First-principles data

* ZrSnS4 (space group P2/m): PET-MAD-S 1.6+D3(BJ) (machine-learned potential) cell volume per atom 23.0 Å³/atom
* α-Ga2O3 (space group R-3c): PBE cell volume per atom 10.1 Å³/atom; vs measured: Ga2O3 (C2/m): volume 10.44 Å³/atom (273 K, diffraction)